Calculated properties

## MnTe (Fm-3m), AFM stacking of FM (111) layers
DFT (PBEsol) results
magnetic moment: 0.00 μB/atom

## In2TeS (Ima2), under 3 GPa pressure
r2SCAN meta-GGA results
longest distance from Te to its first shell of neighbours: 2.801 Å
change in volume: -9.392 %

## AgIn (C2/m), (001) biaxial strain, ε = -1.5%
DFT (PBEsol) results
density of states within about 0.2 eV of the Fermi level: 0.311 states/eV per atom
mean Fermi velocity: 11.74 10⁵ m/s
mean in-plane stress, positive in tension: -1.649 GPa

## NiAs2 (C2/c), +3% [001] uniaxial strain
DFT (PBEsol) results
volume: 17.3 Å³/atom
experimental value: unstrained NiAs2 (Pnnm): volume 16.29 Å³/atom (diffraction)

## CdZnC4N4S4 (I-4), -1.2% [001] uniaxial strain
PET-OMAD-S (machine-learned potential) results
volume: 20.1 Å³/atom

## HfZr3O8 (Pmm2)
PET-MAD-S 1.6 (machine-learned potential) results
volume: 11.3 Å³/atom

## AlN, +3% [11-20] uniaxial strain
PET-MAD-S 1.6 (machine-learned potential) results
volume: 10.6 Å³/atom
experimental value: unstrained AlN (P63mc): volume 10.43 Å³/atom (diffraction)

## Ti3Hf2C2N3 (R3m), (0001) biaxial strain, ε = +1.2%
DFT (PBE) results
density of states within about 0.2 eV of the Fermi level: 0.285 states/eV per atom
energy relative to the unstrained cell: 5.117 meV/atom
mean in-plane stress, positive in tension: 6.410 GPa